DFT results

r2SCAN run on SnSi4C5 (space group I-4m2) (remark: without LO-TO splitting) finished: top optical phonon = 896 cm⁻¹
HISS run on ZrV4W (space group F-43m), at 9 GPa (remark: without LO-TO splitting) finished: top optical phonon = 333 cm⁻¹
MACE-MPA-0 (machine-learned potential) run on TlSe-type InGaTe2 (space group I4/mcm), at 4 GPa (remark: without LO-TO splitting) finished: top optical phonon = 219 cm⁻¹
r2SCAN run on Al4NP3 (space group Amm2, No. 38) (remark: without LO-TO splitting) finished: top optical phonon = 563 cm⁻¹
PBEsol run on francium lutetium selenide (FrLuSe2) (space group R-3m, No. 166) (remark: without LO-TO splitting) finished: top optical phonon = 167 cm⁻¹
r2SCAN+D3(BJ) run on 3R-WS2 (remark: without LO-TO splitting) finished: top optical phonon = 438 cm⁻¹ [experiment: WS2 (P63/mmc): highest zone-centre phonon = 438.3 cm⁻¹ (powder, 300 K, infrared reflectance)]
SG4 run on CdY2Ag intermetallic (space group P4/mmm, No. 123) (remark: without LO-TO splitting) finished: top optical phonon = 147 cm⁻¹
PBEsol run on RbNaZnS2 (space group C2/c), +1.8% shear strain between [010] and [100] (remark: without LO-TO splitting) finished: top optical phonon = 326 cm⁻¹
HSE06 run on TlLi2PO4 (space group I-42m, No. 121), -1.5% [100] uniaxial strain (remark: without LO-TO splitting) finished: top optical phonon = 1001 cm⁻¹
PBEsol run on MnAlPb intermetallic (space group I4mm, No. 107) (remark: without LO-TO splitting) finished: top optical phonon = 259 cm⁻¹
PBEsol run on Ir2CuAl4 intermetallic (space group R-3m, No. 166) (remark: without LO-TO splitting) finished: top optical phonon = 365 cm⁻¹
r2SCAN run on AgInTe2 (space group I-42m) (remark: without LO-TO splitting) finished: top optical phonon = 207 cm⁻¹ [experiment: AgInTe2 (I-42d): highest zone-centre phonon = 168 cm⁻¹ (far-infrared reflectivity)]
PBEsol run on SrAg2Au intermetallic (space group R3m, No. 160) (remark: without LO-TO splitting) finished: top optical phonon = 166 cm⁻¹
r2SCAN run on strontium calcium gold silicide (Sr2CaAu3Si6) (space group C2/m, No. 12), using the Sr2CaPd3Si6 cell parameters (remark: doubtful: it relaxed to a cell whose proportions differ from the given one's by over 8%; without LO-TO splitting) finished: top optical phonon = 323 cm⁻¹
r2SCAN run on Y2Ga2AlAs5 (space group R3m) (remark: without LO-TO splitting) finished: top optical phonon = 355 cm⁻¹
PET-OMAD-S (machine-learned potential) run on yttrium gold copper germanide (Y2AuCuGe2) (space group P3m1, No. 156) (remark: without LO-TO splitting) finished: top optical phonon = 218 cm⁻¹